HfPt₂Ni (space group P4/mmm), Sc atom occupying a Hf lattice site (Sc_Hf), 1 in 8 / PBEsol (remark: doubtful) / average DOS within approximately ±0.4 eV of the Fermi level: 0.232 states/eV per atom
TaSe₄ (space group P4/mcc), (110) surface plane, 16.7 Å film / r2SCAN / work function φ: 4.06 eV
AlNbO₄ (space group C2/c), (010) surface plane, 15.1 Å film / r2SCAN+rVV10 / surface formation energy: 1.97 J/m^2
Ru₃RhAl₄ (space group P4/mmm), (110) surface plane, 8.4 Å film / SOGGA / average DOS within approximately ±0.2 eV of the Fermi level: 0.800 states/eV per atom
KCdBiCl6 (space group P312), (11-20) surface, 10.4 Å film / HSE12s / IP: 8.07 eV
Ti₃Ag₄ (space group I4/mmm), neutral Ag antisite on the Ti site (Ag_Ti) (next to 6 Ag and 8 Ti), 35-atom cell, Ag-rich / OFR2 (remark: doubtful: it includes the strain energy of another functional's geometry) / defect formation energy: 1.10 eV
Ta₂Si (space group I4/mcm), Lu atom occupying a Ta lattice site (Lu_Ta), 1 in 16 / PET-OMat-S (machine-learned potential) / ΔE_sub: 0.77 eV
beta-RbCrCl₃, (100) surface plane, 6.0 Å film / r2SCAN+rVV10 (remark: not the ground state) / maximum spin magnetic moment on a single atom: 3.594 μ_B
Ba₂Sr₄Bi₃O₂ (space group I4/mmm) / MACE-MPA-0 (machine-learned potential) / elastic stiffness coefficient c44: 16.27 GPa / ν_VRH: 0.223 / longitudinal sound speed in the polycrystalline material: 3.091 km s⁻¹ / transverse acoustic velocity v_T in polycrystalline form: 1.845 km s⁻¹ / Debye temperature from elastic wave velocities: 188.4 K
Ge₂Sb₄Se₃Te₅ (space group Cm), I atom occupying a Se lattice site (I_Se) (next to 3 Sb), 1 in 9 / LDA (remark: doubtful: it includes the strain energy of another functional's geometry) / ΔE_sub: 0.01 eV
SrSn2Te3 (space group C2/m), (010) surface, 13.7 Å film / r2SCAN / mean nearest-neighbour distance: 3.098 Å / slab thickness between the outermost nuclei: 11.85 Å / min. internuclear distance: 3.058 Å
Ba₆IrO₂ (space group C2/m) / r2SCAN / V/N: 45.1 Å^3/atom
chalcopyrite CdSiAs2 (space group I-42d) / GLLB-SC / electron effective mass: 0.07 m_0
Pd3PtGe2 (space group C2/c), (001) surface, 7.6 Å film / BLYP (remark: doubtful: it includes the strain energy of another functional's geometry) / surface formation energy: 0.77 J/m^2
TaSi₂ (space group P3₁12), Sb atom occupying a Ta lattice site (Sb_Ta), 1 in 9 / LDA (remark: doubtful: it includes the strain energy of another functional's geometry) / ΔE_sub: 5.66 eV
RhNi4Al5 (space group P4/mmm), (110) surface, 8.2 Å film / PBEsol / work function φ: 4.83 eV
Ca₂Cu₂PAs (space group P6̄m2), (112̄0) surface plane, 6.1 Å film / N12-SX / calculated band gap: 1.17 eV
CsKCdPb (space group Ama2) / r2SCAN / unit-cell edge length a: 6.846 Å / b-axis lattice constant: 8.822 Å / lattice parameter c: 11.60 Å
Zr₄Pt₄SnGeSi₂ (space group Pm) / r2SCAN0 / calculated band gap: 2.33 eV
CuNbO3 (space group P-1), (010) surface, 4.5 Å film / r2SCAN / calculated smallest valence-to-conduction band gap at the same k-point: 1.295 eV; vs lab value: bulk CuNbO3 (C2/m): smallest direct gap = 2.09 eV (powder, diffuse reflectance)
NiCuAl2 (space group R3m), (11-20) surface, 5.5 Å film / LDA (remark: doubtful: it includes the strain energy of another functional's geometry) / surface formation energy: 1.76 J/m^2
Sn2HgS3 (space group I4/mmm), neutral Hg vacancy, 30-atom cell, from the pure elements / vdW-DF-C09 (remark: doubtful: it includes the strain energy of another functional's geometry) / defect formation energy: 0.60 eV
InAl₂P₂Sb (space group I4̄m2), (100) surface plane, 4.1 Å film / PBEsol / EA: 3.62 eV
Ba₂Ag₂AsSb (space group P6̄m2), neutral missing As atom (v_As), 24-atom cell, from the pure elements / HSE06 (remark: doubtful: it includes the strain energy of another functional's geometry) / defect formation energy: 3.35 eV
HfZrIr₃W (space group R3m) / optB88-vdW / V/N: 17.3 Å^3/atom
NbWMo₂C₂ (space group P2₁), neutral interstitial H atom (Hᵢ), 24-atom cell / r2SCAN / average DOS within approximately ±0.4 eV of the Fermi level: 0.462 states/eV per atom
Hf₅Te₄Se₄ (space group C2/m) / PBEsol / ΔE_f: -1.04 eV atom⁻¹
TlIO₄ (space group I4₁/a) / HSE06 / calculated largest energy gap near the Fermi level: 3.142 eV / calculated energy separation between the highest filled and lowest empty states: 3.142 eV
NaCl-type GaTe, (001) surface plane, 8.7 Å film / LDA (remark: doubtful: it includes the strain energy of another functional's geometry) / surface formation energy: 0.47 J/m^2
Y₃AuAl₃Si₂ (space group P6̄2m), (101̄0) surface plane, 17.9 Å film / LDA (remark: doubtful: it includes the strain energy of another functional's geometry) / surface formation energy: 1.32 J/m^2
La₅Ru₃Ga₂ (space group I2₁3), neutral missing La atom (v_La) (16-fold site), 40-atom cell, from the pure elements / PBEsol (remark: doubtful) / defect formation energy: 2.95 eV
Ni₄Cu₄Zn (space group I4/mmm) / PET-OMat-S (machine-learned potential) / ΔE_f: -0.04 eV atom⁻¹